[optB88-vdW] wolframite-type ScTaO4 [P2/c]: calculated widest band gap in the vicinity of the Fermi level = 4.146 eV, calculated ε(lowest unoccupied) − ε(highest occupied) = 4.146 eV
[DD-RSH-CAM] distrontium stannate [#64], Sr-site W (W_Sr), 1/8 substitution: calculated widest band gap in the vicinity of the Fermi level = 3.501 eV, calculated ε(lowest unoccupied) − ε(highest occupied) = 3.501 eV; vs experimental value: undoped Sr2SnO4 (Cmce): optical gap = 4.6 eV (roughly, at an unstated temperature, by optical absorption)
[HISS] Ba2IrO4 [P4/mmm], S substituting for O, 1 in 16 (remark: not the ground state): calculated widest band gap in the vicinity of the Fermi level = 2.318 eV, calculated ε(lowest unoccupied) − ε(highest occupied) = 2.318 eV, net μ_spin per cell = 12 Bohr magnetons, maximum site-projected spin moment = 1.492 Bohr magnetons; vs experimental value: Ba2IrO4 (I4/mmm): band gap = 0.11 eV (film, 295 K, optical absorption edge)
[HISS] thortveitite-type indium digermanate [#12]: calculated widest band gap in the vicinity of the Fermi level = 5.140 eV, calculated ε(lowest unoccupied) − ε(highest occupied) = 5.140 eV; vs experimental value: band gap = 4.43 eV
[r²SCAN] V₂AgScO₇ [#5], vanadium-site Nb (Nb_V), 1/6 substitution: calculated widest band gap in the vicinity of the Fermi level = 2.145 eV, calculated ε(lowest unoccupied) − ε(highest occupied) = 2.145 eV
[GGA-PBEsol] CoTlB₂O₆ [#148], neutral B monovacancy (V_B), 30 atoms/cell: calculated widest band gap in the vicinity of the Fermi level = 0.240 eV, calculated ε(lowest unoccupied) − ε(highest occupied) = 0.240 eV
[HISS] CoSb₂O₃Br₂, Sb-site Pb (Pb_Sb) in a sheet, dopant: Pb, 25% (remark: not the ground state; doubtful): calculated widest band gap in the vicinity of the Fermi level = 2.516 eV
[HSE] In₂CdGeN₄ [#121], neutral Cd self-interstitial (Cdᵢ), 32 atoms/cell: calculated widest band gap in the vicinity of the Fermi level = 0.731 eV, calculated ε(lowest unoccupied) − ε(highest occupied) = 0.000 eV
[HSE] Ni₃Rb₂S₄ [#69]: calculated widest band gap in the vicinity of the Fermi level = 2.279 eV, calculated ε(lowest unoccupied) − ε(highest occupied) = 2.279 eV
[HSE] Al₄In₄PAs₇ [#160]: calculated widest band gap in the vicinity of the Fermi level = 1.307 eV, calculated ε(lowest unoccupied) − ε(highest occupied) = 1.307 eV
[r²SCAN] Cs₂Sr₂AsBi [#99], neutral As self-interstitial (Asᵢ), 24 atoms/cell (remark: doubtful): calculated widest band gap in the vicinity of the Fermi level = 0.915 eV
[r²SCAN] chalcopyrite-type zinc tin antimonide, Sn-site vanadium, dopant: V, 25% (remark: doubtful: the moment doesn't fit the electron count, so bands are partly filled on this k-mesh): calculated widest band gap in the vicinity of the Fermi level = 0.289 eV, calculated ε(lowest unoccupied) − ε(highest occupied) = 0.000 eV; vs experimental value: undoped ZnSnSb2 (chalcopyrite, I-42d): band gap = 0.4 eV
[HSEsol] dimagnesium silicate [#36]: calculated widest band gap in the vicinity of the Fermi level = 6.940 eV, calculated ε(lowest unoccupied) − ε(highest occupied) = 6.940 eV; vs experimental value: Mg2SiO4 (forsterite, Pnma): band gap = 7.8 eV
[HSE] KLaSiSe4 [P21], neutral Se vacancy (site 2 of 4), 28-atom cell: calculated widest band gap in the vicinity of the Fermi level = 2.498 eV, calculated ε(lowest unoccupied) − ε(highest occupied) = 2.498 eV
[LC-ωPBE] AlKRbF₅ [#47], F-site H (H_F) (2-fold site), 1/20 substitution: calculated widest band gap in the vicinity of the Fermi level = 12.34 eV, calculated ε(lowest unoccupied) − ε(highest occupied) = 12.34 eV
[HSE] Al₅Ga₅CdO₁₆ [#8], neutral O monovacancy (V_O) (site 1 of 12), 27 atoms/cell: calculated widest band gap in the vicinity of the Fermi level = 2.706 eV, calculated ε(lowest unoccupied) − ε(highest occupied) = 2.706 eV